Compound	Symmetry	Method	Result	expt.
Co2Te3O8	C2/c	r2SCAN+U	lowest optical phonon frequency at Γ 55 cm⁻¹	-
Eu2SiO4	P21/c	DFT (r2SCAN)	lowest optical phonon frequency at Γ 53 cm⁻¹	-
Ga4 Sb2 Se1 Sn1	I-42m	r2SCAN+rVV10	lowest optical phonon frequency at Γ 55 cm⁻¹; highest optical phonon frequency for q → 0 including the nonanalytic term 240 cm⁻¹; mean infrared-active phonon frequency 167 cm⁻¹	-
Cu2BeSiTe4	I-42m	r2SCAN+rVV10	lowest optical phonon frequency at Γ 67 cm⁻¹; highest optical phonon frequency for q → 0 including the nonanalytic term 475 cm⁻¹; inverse effective dielectric constant (1/ε∞ − 1/ε_0) 0.00964	-
wurtz-kesterite Ag2ZnSiS4	-	r2SCAN+rVV10	lowest optical phonon frequency at Γ 33 cm⁻¹; highest optical phonon frequency for q → 0 including the nonanalytic term 539 cm⁻¹; maximum principal static relative permittivity 8.5	-
Co3 Ge6 Li3 O16	P21	r2SCAN+U	lowest optical phonon frequency at Γ 105 cm⁻¹	-
As1 N9	P21/c	DFT (r2SCAN)	lowest optical phonon frequency at Γ 25 cm⁻¹; frequency of the highest optical mode at q = 0 neglecting LO–TO splitting 2236 cm⁻¹	-
CuNiMnO4	P4322	r2SCAN+U	lowest optical phonon frequency at Γ 65 cm⁻¹	-
Gd4 Mo4 O11	Pbam	r2SCAN+U	lowest optical phonon frequency at Γ 42 cm⁻¹	-
As1 Cd1 In3 Te4	P1	r2SCAN+rVV10	lowest optical phonon frequency at Γ 50 cm⁻¹; highest optical phonon frequency for q → 0 including the nonanalytic term 225 cm⁻¹; maximum principal static relative permittivity 12.6	-
orthorhombic cupric sulfide	-	r2SCAN+rVV10	lowest optical phonon frequency at Γ 19 cm⁻¹; frequency of the highest optical mode at q = 0 neglecting LO–TO splitting 454 cm⁻¹	CuS (hexagonal covellite, P63/mmc): highest zone-centre phonon 474.6 cm⁻¹ (powder, nanostructure, Raman spectroscopy)
B4 Cr3 Si1	Pmmm	DFT (r2SCAN)	lowest optical phonon frequency at Γ 183 cm⁻¹; frequency of the highest optical mode at q = 0 neglecting LO–TO splitting 939 cm⁻¹	-
Fe1 O6 V2	C2/c	r2SCAN+U	lowest optical phonon frequency at Γ 66 cm⁻¹	-
YVO3	Pnma	r2SCAN+U	lowest optical phonon frequency at Γ 117 cm⁻¹	-
O7 Sc2 Ti2	C2/m	DFT (PBEsol)	lowest optical phonon frequency at Γ 96 cm⁻¹; frequency of the highest optical mode at q = 0 neglecting LO–TO splitting 870 cm⁻¹	-
GaTiF6	P-1	r2SCAN+U	lowest optical phonon frequency at Γ 94 cm⁻¹	-
In1 Sb1 Te3	R3m	r2SCAN+rVV10	lowest optical phonon frequency at Γ 10 cm⁻¹; highest optical phonon frequency for q → 0 including the nonanalytic term 205 cm⁻¹; mean infrared-active phonon frequency 14 cm⁻¹	-
lithium nickel orthosilicate	Pmn21	r2SCAN+U	lowest optical phonon frequency at Γ 122 cm⁻¹	-